Calculated properties

Compound & Symmetry & System & Method & Remark & Result & experimental value \\
\hline
ethenetetracarbonitrile & P2$_1$/c & - & r2SCAN+D3(BJ) & - & theoretical direct band gap 2.264 eV & - \\
As1 Be1 Na1 & P6$_3$/mmc & -1% isotropic strain within the (10-10) plane & DFT-PBEsol & - & volume per atom 18.2 Å3/atom & unstrained As1 Be1 Na1 (P63/mmc): volume = 18.85 Å³/atom (diffraction) \\
Fe1 Ni4 Pd1 Pt2 & P-4m2 & external pressure of 3 GPa & DFT-PBEsol & - & (V − V$_0$)/V$_0$ -1.259 % & - \\
bismuth orthoniobate & C2/c & +1.5% isotropic strain within the (010) plane & DFT-r2SCAN & - & theoretical direct band gap 3.103 eV & BiNbO4 (P-1): optical gap = 3.36 eV (at an unstated temperature, by diffuse reflectance, on a polycrystal) \\
Hf3NbO8 & Cmmm & +2% uniaxial strain along [001] & DFT-r2SCAN & - & strain energy 2.859 meV per atom; applied uniaxial stress (σ > 0 for tension) 4.504 GPa & - \\
Bi8Te3 & R-3m & -1.5% biaxial strain in the (0001) plane, other dimensions held & mBEEF & - & strain energy 5.015 meV per atom; average in-plane stress (tensile positive) -1.553 GPa & - \\
C3 Hf3 N1 V1 & R3m & - & PET-MAD-S 1.6 (machine-learned potential) & - & bulk elastic modulus 229 GPa & - \\
C2 Li2 N2 O1 S1 & Pm & - & rev-vdW-DF2 & - & θ$_D$ from elastic constants 347.7 K & - \\
C1 P1 Sc3 & Cmcm & - & PET-OMAD-S (machine-learned potential) & - & volume per atom 16.1 Å3/atom & - \\
Cr1 Mn3 Mo4 & P4/mmm & +1% isotropic strain within the (001) plane & DFT-r2SCAN & doubtful & perpendicular strain ε$_⊥$ along the (001) normal -1.158 % & - \\
Fe2 Mn1 Pt1 & Fm-3m & - & DFT-HSE06 & - & volume per atom 14.1 Å3/atom & - \\
C4HN5 & P21/c & - & PET-OMAD-S+D3(BJ) (machine-learned potential) & - & volume per atom 12.0 Å3/atom & volume = 12.72 Å³/atom (200 K, diffraction) \\
Pb2SiGe2 & Cm & - & DFT-r2SCAN & - & near-Fermi-level density of states (DOS, window half-width ≈ 0.2 eV) 0.127 states/eV per atom & - \\
Ca1 Cl6 Cs1 Sb1 & P312 & -0.5% isotropic strain within the (0001) plane & DFT-HSE06 & - & perpendicular strain ε$_⊥$ along the (0001) normal 0.689 % & - \\
Ag1 Cu1 Fe2 Li6 & Cm & using the Fe$_2$Pd$_6$CuAg cell parameters & DFT-r2SCAN & - & mean NN distance 2.532 Å; mean distance d$_{avg}$ of the 12 nearest atoms from the Li site 2.779 Å & - \\
ScNi3B2 & P6/mmm & - & DFT-r2SCAN & - & minimum optical phonon frequency ω$_{min}$ at the Γ point (imaginary modes negative) 152.3 cm^-1 & - \\
Ta4Co & I4/m & - & MACE-MPA-0 (machine-learned potential) & - & Hill-averaged shear modulus G$_H$ 45.16 GPa; Young's modulus (Voigt–Reuss–Hill average) 126.0 GPa; C$_{11}$ 259.1 GPa; C$_{12}$ 171.7 GPa; C$_{13}$ 171.9 GPa; C$_{33}$ 245.8 GPa & - \\
Fe4 Ir1 Mn1 Si2 & P-4m2 & - & PET-OMat-S (machine-learned potential) & - & Hill-averaged shear modulus G$_H$ 78.61 GPa; Young's modulus (Voigt–Reuss–Hill average) 207.9 GPa; C$_{11}$ 315.9 GPa; C$_{12}$ 95.40 GPa; C$_{13}$ 168.5 GPa; C$_{33}$ 258.2 GPa & - \\
Al2 Ga1 P3 & Cc & -2% axial strain in the [100] direction & DD-PBE0 & - & theoretical band gap E$_g$ 1.99 eV & - \\
Bi2 Ge1 Te4 & R-3m & -2.4% axial strain in the [11-20] direction & rVV10 & - & volume per atom 33.6 Å3/atom & unstrained Bi2 Ge1 Te4 (R-3m): volume = 29.61 Å³/atom (diffraction) \\
pseudobrookite-type dialuminium titanium pentaoxide & - & +1% axial strain in the [001] direction & DFT-r2SCAN & - & volume per atom 10.2 Å3/atom & - \\
Co1 Fe1 Ni1 Pt1 & P4mm & - & MACE-MPA-0 (machine-learned potential) & - & E$_{form}$ 0.00 eV per atom & - \\
Nb3 Ta8 & C2/m & -3% isotropic strain within the (001) plane & DFT-r2SCAN & - & cell parameter a 15.07 Å; b 4.523 Å; lattice constant c 5.687 Å; ρ$_{calc}$ 14.79 g/cm3; mean NN distance 2.787 Å; smallest first-neighbour distance of niobium 2.775 Å & - \\
Ge2 Ta2 Ti1 & P4/mbm & shear strain of +4.5% between the [001] and [100] directions & DFT-r2SCAN & - & near-Fermi-level density of states (DOS, window half-width ≈ 0.2 eV) 0.302 states/eV per atom; strain energy 13.50 meV per atom; τ$_{shear}$ 5.910 GPa & - \\
Cu1 In1 O1 & P2$_1$/m & - & DFT-PBEsol & - & near-Fermi-level density of states (DOS, window half-width ≈ 0.4 eV) 0.180 states/eV per atom & - \\
MnVCo3Ni3 & Amm2 & - & PET-OMat-S (machine-learned potential) & - & bulk elastic modulus 172 GPa & - \\
C$_6$HBr$_2$N$_3$O$_6$ & C2 & - & r2SCAN+D3(BJ) & - & smallest first-neighbour distance of carbon 1.081 Å; maximum distance from C to its first-shell neighbors 1.481 Å & - \\
Mn5 Rh1 & Cmmm & - & DFT-r2SCAN & - & shear sound speed (polycrystalline) 2.954 km/s; θ$_D$ from elastic constants 402.1 K & - \\
Co1 Ga1 Ni1 Ru1 & F-43m & - & r2SCAN-L & - & volume per atom 12.3 Å3/atom & - \\
Al1 V3 & Cmcm & - & DFT-PBEsol & - & bulk elastic modulus 172 GPa & - \\
Ga5 Ru1 U1 & P4/mmm & - & DFT (LDA) & not the ground state; doubtful & largest single-site spin moment (m$_{max}$) 0.712 μB & - \\
Ge3PbC4 & Pm & - & vdW-DF2 & doubtful: it includes the strain energy of another functional's geometry & E$_{form}$ 0.93 eV per atom & - \\